DFT results

defect chalcopyrite ZnGa2Te4 (I-4)
functional: r2SCAN meta-GGA
average volume per atom: 31 Å3/atom

Sb₃Se₂ (R-3m)
functional: r²SCAN+rVV10
average volume per atom: 28 Å3/atom

Sr3Pt3Si (Pmmn)
functional: r2SCAN meta-GGA
average volume per atom: 26 Å3/atom

MgZnS2 (I-42d)
functional: HSE06 hybrid DFT
average volume per atom: 21 Å3/atom

tin disulfide (R-3m)
functional: r²SCAN+rVV10
average volume per atom: 23 Å3/atom

pyrite-type ZnSe2 (Pa-3)
functional: HSE06 hybrid DFT
average volume per atom: 21 Å3/atom

MgCu₂SiSe₃S (Cm)
functional: HSE06 hybrid DFT
average volume per atom: 21 Å3/atom

vanadium copper germanide V₁₂CuGe₃ (Pmmm)
functional: r2SCAN meta-GGA
average volume per atom: 13 Å3/atom

intermetallic CoOs₃ (I4/mmm)
functional: r2SCAN meta-GGA
average volume per atom: 14 Å3/atom

intermetallic SmPd₂Al₃ (P6/mmm)
functional: r2SCAN meta-GGA
average volume per atom: 18 Å3/atom
experimental value: volume 17.76 Å³/atom (diffraction)

Y₂CTe (P6₃/mmc)
functional: r²SCAN+rVV10
average volume per atom: 22 Å3/atom

bismuth scandium oxide BiScO₄ (P2/c)
functional: r²SCAN+rVV10
average volume per atom: 13 Å3/atom

intermetallic La₃NiAu₃ (R-3)
functional: r²SCAN+rVV10
average volume per atom: 24 Å3/atom

zinc indium sulfide Zn₅In₂S₈ (I-4m2)
functional: r2SCAN meta-GGA
average volume per atom: 22 Å3/atom

Ca2Cu2Sn3 (Cmcm)
functional: r2SCAN meta-GGA
average volume per atom: 23 Å3/atom

ordered LaTe₀.₇₅S₀.₂₅ (Pm-3m)
functional: r²SCAN+rVV10
average volume per atom: 32 Å3/atom

CdAg₂SiSe₂S₂ (C2)
functional: r2SCAN meta-GGA
average volume per atom: 24 Å3/atom

yttrium silver germanide Y₃Ag₄Ge₄ (Immm)
functional: r²SCAN+rVV10
average volume per atom: 20 Å3/atom

TlI-type tin monosulfide
functional: rev-vdW-DF2
average volume per atom: 24 Å3/atom
experimental value: SnS (Pnma): volume 24.54 Å³/atom (diffraction)

L21 TiCo₂Si
functional: r2SCAN meta-GGA
average volume per atom: 12 Å3/atom

Ta₃O₆N (Cm)
functional: r²SCAN+rVV10
average volume per atom: 14 Å3/atom

ordered AgInTe₀.₅Se₁.₅ (C2)
functional: r²SCAN+rVV10
average volume per atom: 29 Å3/atom

AgMg2AlTe4 (I-4)
functional: HSE06 hybrid DFT
average volume per atom: 32 Å3/atom

Zn2SiSe4 (I-42m)
functional: HSE06 hybrid DFT
average volume per atom: 24 Å3/atom